Calculated properties

[HSE06@PBE] PbBr2 (space group R-3m), started as R-3m (form 1): calculated smallest direct gap = 3.286 eV; vs measured: PbBr2 (Pnma): optical gap 3.93 eV (8 K, two-photon excitation spectroscopy)
[LAK] As₅BGa₄ (space group R3m, rhombohedral): calculated smallest direct gap = 0.241 eV
[HSE06@PBE] beta-O₃Te, (0001) in-plane biaxial strain of -3%: calculated smallest direct gap = 2.740 eV
[GFN1-xTB (tight binding)] W4S7Se (space group P3m1), +1.6% uniaxial strain along [1-100]: calculated smallest direct gap = 1.393 eV